DFT results

As measured, NaOCN (R3m) has a formation enthalpy of -405 kJ/mol (298.15 K, critically evaluated thermochemical data). r²SCAN predicts that sodium cyanate [R3m] has an enthalpy of formation of -1.04 eV atom⁻¹.
r²SCAN predicts that Li₂Ge₂VB₃O₁₂ [I-4] has a volume of 10.8 Å^3/atom.